First-principles data

compound  space group  case  functional  computed energy band gap [eV]  measured
GaAl2N3  Immm, orthorhombic  -  HSE06@PBE  4.0  GaAl2N3 (alloy, P63mc): band gap 4.87 eV (film, optical transmittance and reflectance)
TiCoPtAl  Pmmm, orthorhombic  -  LAK  0.0  -
ordered Ga0.75Al0.25As  R3m, rhombohedral  uniaxial strain ∥ [1-100]: +2%  DFT (PBEsol)  0.5  Ga0.75Al0.25As (alloy, F-43m): band gap 1.81 eV (film, 300 K, direct, reflectivity)
Al3AsSb2  P-4m2, tetragonal  uniaxial strain ∥ [001]: +0.75%  TPSS  0.9  -
Ge2MnTe4  -  2D slab  DFT (PBEsol)  0.0  -
Mo3RuCN3  P3m1, trigonal  -  DFT (PBEsol)  0.0  -
Mn3PtN  P-4m2, tetragonal  -3.6% biaxial strain parallel to (001)  DFT (LDA)  0.0  -
K3Cl2I  P-6m2, hexagonal  -  HSEsol  4.5  -
rutile ZnF2  P42/mnm  -  DFT (r2SCAN)  4.2  band gap 7.0 eV
Ga2Si2O7  C2/c, monoclinic  at the lattice parameters of Al2Si2O7  DFT (PBEsol)  4.4  -
Hf4CN2  I-4m2, tetragonal  -1.6% biaxial strain parallel to (100)  DFT (PBE)  0.0  -
Re3MoO12  P4/mmm  on the lattice of W3MoO12  DFT (r2SCAN)  0.0  -